- C6 Ta1 V4 W1 in No. 174, -1.6% (0001) biaxial strain: PBEsol cell volume per atom 9.5 Å³/atom
- Al4 C2 Sn1 in No. 160: PET-MAD-S 1.6 (machine-learned potential) cell volume per atom 15.2 Å³/atom
- fcc Ir in Fm-3m, at 4.5 GPa: PBE cell volume per atom 14.3 Å³/atom; vs measured: Ir (Fm-3m) at ambient pressure: volume = 14.15 Å³/atom (diffraction)
- Hf1 N2 Zr1 in No. 2: PBEsol cell volume per atom 11.6 Å³/atom
- Bi4 Cl1 O4 P1 in No. 12, -1% (001) biaxial strain: MACE-MPA-0 (machine-learned potential) cell volume per atom 20.0 Å³/atom
- rutile iridium oxide, -2.25% (001) biaxial strain: PBEsol cell volume per atom 10.3 Å³/atom; vs measured: unstrained IrO2 (P42/mnm): volume = 10.68 Å³/atom (diffraction)
- C1 Si1 Sn2 in No. 160, -1% (0001) biaxial strain: PET-OMAD-S (machine-learned potential) cell volume per atom 20.6 Å³/atom
- HfZr3O8 in P-4m2, +0.75% biaxial strain in the (100) plane: PET-OMat-S (machine-learned potential) cell volume per atom 11.6 Å³/atom